Q: What does DFT (r2SCAN) give for Be4 S7 Te1 in F-43m?
A: The volume is 19.8 Å3/atom.

Task: estimate the SevenNet-0 (machine-learned potential) result for AgSbZr2O6 in P4/mmm.
Answer: volume 14.0 Å3/atom

Q: What does PBE+U give for Gd1 Mn1 Sb3 in Pbcm?
A: The volume is 24.2 Å3/atom.

Q: What does DFT (LDA) give for Y3InN4 in R-3m (-0.8% uniaxial strain along [0001])?
A: The volume is 13.5 Å3/atom.

Task: estimate the DFT (LDA) result for Ba3 Hf1 O5 in I4/mcm (remark: doubtful).
Answer: volume 17.4 Å3/atom

Q: What does DFT-PBE give for As2 Co8 Nd1 in C2/m?
A: The volume is 13.4 Å3/atom.

Task: estimate the PET-OMat-S (machine-learned potential) result for Au3 Ge1 in Fm-3m (at 15 GPa).
Answer: volume 16.5 Å3/atom

Task: estimate the PBE+D3 result for CuC5N3H4S in P2_1 (at 4 GPa).
Answer: volume 10.0 Å3/atom
Experiment gives CuC5N3H4S (P21) at ambient pressure a volume of 12.08 Å³/atom (293 K, diffraction).

Task: estimate the PET-MAD-S 1.6+D3(BJ) (machine-learned potential) result for Au2 K1 O4 Rb1 in Amm2.
Answer: volume 20.0 Å3/atom

Q: What does DFT (LDA) give for B2 N1 Sb1 in P-6m2?
A: The volume is 14.5 Å3/atom.

Q: What does DFT-PBE give for Zr2Al3C4 in P63/mmc (+2% biaxial strain in the (11-20) plane)?
A: The volume is 12.5 Å3/atom.

Task: estimate the PET-MAD-S 1.6 (machine-learned potential) result for RuPdZnPb in P4mm (+0.8% biaxial strain in the (001) plane).
Answer: volume 16.5 Å3/atom

Q: What does GFN1-xTB (tight binding) give for CoNi3Si4 in Pm (+1% uniaxial strain along [010]) (remark: doubtful: it relaxed to a cell whose proportions differ from the given one's by over 8%)?
A: The volume is 13.3 Å3/atom.

Task: estimate the PET-OMat-S+D3(BJ) (machine-learned potential) result for Cd1 Hg1 Te2 in P3m1 (biaxial ε_∥ = +1%, (0001) plane).
Answer: volume 35.4 Å3/atom

Task: estimate the PBE+D3(BJ) result for Nb3MoS7Se in P3m1.
Answer: volume 18.6 Å3/atom

Q: What does DFT-PBEsol give for Ge2 Pd6 Si1 in P-6?
A: The volume is 14.5 Å3/atom.

Task: estimate the non-SCC DFTB (tight binding) result for alpha-quartz SiO2 in P3121 (-2% biaxial strain in the (0001) plane).
Answer: volume 11.8 Å3/atom
Experiment gives unstrained SiO2 (P3221) a volume of 12.55 Å³/atom (diffraction).

Task: estimate the DFT (r2SCAN) result for B1 Be2 F2 K1 O3 in R-3c (ε_[0001] = +2.4%, uniaxial).
Answer: volume 11.8 Å3/atom
When unstrained B1 Be2 F2 K1 O3 (R-3c) is measured, the volume is 11.77 Å³/atom (298 K, diffraction).

Q: What does DFT-PBEsol give for O6 Sn1 Sr2 Ti1 in Fm-3m?
A: The volume is 12.6 Å3/atom.

Task: estimate the PET-OMat-S (machine-learned potential) result for Na1 Nb1 O2 S1 in P4/mmm.
Answer: volume 15.9 Å3/atom

Task: estimate the DFT-PBE result for L12 ScAl3 in Pm-3m.
Answer: volume 17.3 Å3/atom

Task: estimate the MACE-MPA-0 (machine-learned potential) result for Hf3 Nb1 O8 in Pmm2.
Answer: volume 11.2 Å3/atom

Q: What does DFT-PBEsol give for Ba1 O6 Zr3 in R32?
A: The volume is 13.6 Å3/atom.

Q: What does DFT-PBEsol give for Ba3ZrHf2O9 in P4/mmm?
A: The volume is 14.5 Å3/atom.

Q: What does PET-OMAD-S (machine-learned potential) give for alpha-trisilicon tetranitride (biaxial ε_∥ = -1%, (11-20) plane)?
A: The volume is 10.4 Å3/atom.
Experiment gives unstrained Si3N4 (P31c) a volume of 10.49 Å³/atom (diffraction).

Q: What does DFT (LDA) give for B2 N1 P1 in P-6m2?
A: The volume is 11.7 Å3/atom.

Task: estimate the DFT-PBEsol result for Sc2GaAlO6 in Cm (+3.6% biaxial strain in the (100) plane).
Answer: volume 11.4 Å3/atom

Q: What does r2SCAN+rVV10 give for rock salt magnesium selenide in Fm-3m?
A: The volume is 20.2 Å3/atom.

Q: What does DFT-PBE give for MgRuSn4 in I4/mcm (+1.2% biaxial strain in the (001) plane)?
A: The volume is 22.7 Å3/atom.
As measured, unstrained MgRuSn4 (I4/mcm) has a volume of 21.21 Å³/atom (diffraction).

Q: What does DFT-PBE give for Al2 Ga1 In4 P7 in R3m (at 0.5 GPa)?
A: The volume is 24.2 Å3/atom.

Task: estimate the DFT-PBEsol result for O4 Ti1 V1 in Cmmm.
Answer: volume 10.0 Å3/atom

Task: estimate the PET-MAD-S 1.6 (machine-learned potential) result for O6 Pb2 Sb1 Sc1 in Imm2 (biaxial ε_∥ = -1.6%, (100) plane).
Answer: volume 13.3 Å3/atom